Computed values

## Ga₄SnSb₂Te (I-42m)
Boltzmann equation in r2SCAN+rVV10 results
r2SCAN BTE coherent share of κ_lat at 300 K: 1.08 %
κ_L anisotropy (max/min) at 300 K from the r²SCAN phonon BTE: 1.10
smallest principal value of the lattice thermal conductivity tensor at 300 K from the Boltzmann transport equation with r²SCAN: 13.46 W/m-K
mean relative phonon linewidth at 300 K (BTE, r2SCAN): 0.75 %
average lattice thermal conductivity at 300 K from the Boltzmann transport equation with r2SCAN: 14.34 W/m-K

## CuAl2Se3I (Cm)
hybrid DFT (HSE06) results
calculated bandgap: 2.35 eV

## Zr3Rh3Al (Cmcm)
r2SCAN with the coupling to phonons results
Sommerfeld constant γ from r2SCAN: 18.04 mJ/(mol K²)

## BaRh (Cmcm)
r2SCAN+rVV10 results
magnetization M: 0.00 μB/atom

## AuAlO₂ (R-3m)
DFT (r2SCAN) results
bulk modulus K: 195 GPa

## PrAl2Si2 (P-3m1)
vdW-DF-cx results
average volume per atom: 21.0 Å³/atom

## Zn₃In₂Te₆ (C2), temperature: 900, bands: hse06, carriers: holes, doping: 19
phonons at Γ and the response to a field (r2SCAN+rVV10) results
ε_static as supplied to AMSET: 11.5
effective phonon energy for polar optical scattering: 20 meV

## Ni₃Pt₄Ga (I4/mmm)
DFT (r2SCAN) results
ρ: 15.85 g/cm^3
E_hull (compound itself excluded from the hull): 5 meV per atom
atomization energy per atom: 5.23 eV atom⁻¹
electronic DOS g(E_F): 0.73 per eV per atom

## Cu2BeSnSe4 (I-4)
hybrid DFT (HSE06) results
magnetization M: 0.00 μB/atom

## Sb₃TeSe₂ (P-3m1)
r2SCAN+D4 results
shear modulus: 19 GPa
Young modulus: 48 GPa

## Sc₄Al₄O₁₁ (P1)
DFT (r2SCAN) results
largest eigenvalue of κ_lat (r2SCAN, phonon BTE, T = 300 K): 10.10 W/m-K

## mullite-type YMn₂O₅, temperature: 100
r2SCAN+U results
4-phonon to total scattering rate ratio τ_4ph⁻¹/τ_tot⁻¹ for heat-carrying modes (phonon BTE, r2SCAN+U, 100 K): 0.60 %
MFP above which phonons contribute half of κ_L at 100 K from the Boltzmann transport equation with r²SCAN+U: 567.7 nm

## AgZnGaS₃ (I-42d), temperature: 300, grain: 20
DFT (r2SCAN) results
largest eigenvalue of κ_lat (r2SCAN, phonon BTE, T = 300 K): 2.15 W/m-K
direction-averaged phonon thermal conductivity of the isotopically pure crystal at 300 K from the Boltzmann transport equation with r2SCAN: 2.11 W/m-K
4ph scattering rate Γ_4ph normalised by the total rate for heat-carrying modes at 300 K (BTE with r2SCAN force constants): 18.3 %
Λ at κ_cum/κ_L = 0.5 (r2SCAN phonon BTE, 300 K): 56.6 nm
a-axis lattice thermal conductivity at 300 K (r2SCAN, phonon BTE): 2.06 W/m-K
κ_lat,b (300 K, BTE, r2SCAN): 2.06 W/m-K

## NdNbO₄ (neodymium orthoniobate) (I4₁/a), temperature: 300, grain: 20, mass of: Nd, mass: 244.0
Boltzmann equation in PET-OMat, on a structure that the potential relaxed and DFT didn't, with Nd's mass set to 244 results
proportion of lattice thermal conductivity due to intermode tunnelling at 300 K (Boltzmann transport, ML interatomic potential, modified mass for one element): 9.86 %
four-phonon scattering fraction for heat-carrying phonons at 300 K (BTE, MLIP, one element's mass changed): 3.9 %
mean free path Λ_50 at which the normalized cumulative κ_lat reaches 0.5 (BTE with an ML potential, one element's mass modified, T = 300 K): 13.1 nm
κ_L along a at 300 K (MLIP + BTE, one element's mass changed): 3.95 W/m-K
BTE-calculated LTC along the b axis at 300 K using a machine-learned force field with one element assigned a different mass: 3.95 W/m-K
c-axis lattice thermal conductivity κ_l at T = 300 K from Boltzmann transport with a machine-learning force field (MLFF) and a modified mass for one atomic species: 2.91 W/m-K

## TaRu₂ (Pnma), (013) surface plane
DFT (r2SCAN) results
work function: 4.68 eV

## YCuTe₂ (P3m1)
r2SCAN+rVV10 results
calculated bandgap: 0.76 eV
lab value: YCuTe2 (low-temperature trigonal, P-3m1): band gap 0.6 eV (ceramic)